DFT results

With r2SCANh, we obtain for Si-III a mean atomic volume of 18.2 Å^3/atom. As measured, Si (Ia-3) has a volume of 18.26 Å³/atom (diffraction).
With r2SCAN+rVV10, we obtain for La2AgCu [Amm2] a mean atomic volume of 26.4 Å^3/atom.
With r2SCAN, we obtain for Ti2Au2In3Ga [Fmmm, orthorhombic] a mean atomic volume of 18.4 Å^3/atom.
Calculations on Y3PSe2 [P-3m1, trigonal] with PBEsol yield a mean atomic volume of 22.7 Å^3/atom.
With HISS+SOC, we obtain for CaAuCuGe2 [I-4m2, tetragonal] a mean atomic volume of 18.8 Å^3/atom.
With PET-OMat-S (machine-learned potential), we obtain for Sn4AsI3Br2 [C2/m] a mean atomic volume of 37.9 Å^3/atom.
With LDA, we obtain for TlKF2 [R-3m] a mean atomic volume of 18.3 Å^3/atom.
Calculations on InBi [P4/nmm, tetragonal] with PBEsol+D3(BJ) (remark: doubtful: it relaxed to a cell whose proportions differ from the given one's by over 8%) yield a mean atomic volume of 27.6 Å^3/atom. In experiments on it, the volume is 29.88 Å³/atom (diffraction).
Calculations on Mg2HfTiN4 [P2/m, monoclinic] with HSE06 yield a mean atomic volume of 10.4 Å^3/atom.
With PBEsol, we obtain for HgZnCdSe3 [Cc, monoclinic] (-1% uniaxial strain along [010]) a mean atomic volume of 26.1 Å^3/atom.
Calculations on CuAuSn [I4/mmm, tetragonal] with MS-PBEl yield a mean atomic volume of 17.8 Å^3/atom.
With PET-OMat-S (machine-learned potential), we obtain for InAl2N3 [P-3m1] (+2% uniaxial strain along [1-100]) a mean atomic volume of 10.0 Å^3/atom.
With SCAN+rVV10, we obtain for Ag2CuRu [P4mm] a mean atomic volume of 14.5 Å^3/atom.
With PBEsol, we obtain for Ba2SrRe2O8 [R-3m, rhombohedral] (remark: not the ground state) a mean atomic volume of 16.3 Å^3/atom.
With PET-OMat-S (machine-learned potential), we obtain for Mg6AlGe [P4/mmm, tetragonal] a mean atomic volume of 20.6 Å^3/atom.
With LAK, we obtain for gamma''-NbNi3 [I4/mmm] a mean atomic volume of 12.8 Å^3/atom. Measurements on it find a volume of 12.14 Å³/atom (diffraction).
With AM05, we obtain for Sr2Y [R-3m] a mean atomic volume of 42.9 Å^3/atom.
Calculations on BaCuBSe3 [C2/m, monoclinic] (at 6 GPa) with r2SCAN yield a mean atomic volume of 21.5 Å^3/atom.
With r2SCAN, we obtain for CsAgH3 [I4/mmm, tetragonal] a mean atomic volume of 18.6 Å^3/atom.
Calculations on BaPdAs2 [Cmcm, orthorhombic] with optB88-vdW yield a mean atomic volume of 24.7 Å^3/atom.
Calculations on MoNi [P4/mmm] with PBEsol yield a mean atomic volume of 12.7 Å^3/atom.
With optPBE-vdW, we obtain for ZrHfNbN3 [P3m1, trigonal] a mean atomic volume of 11.6 Å^3/atom.
With r2SCAN, we obtain for LaAgSb [I41md, tetragonal] a mean atomic volume of 27.7 Å^3/atom.
Calculations on ordered Ga0.5Al0.5N [C2/m, monoclinic] with LDA yield a mean atomic volume of 10.3 Å^3/atom.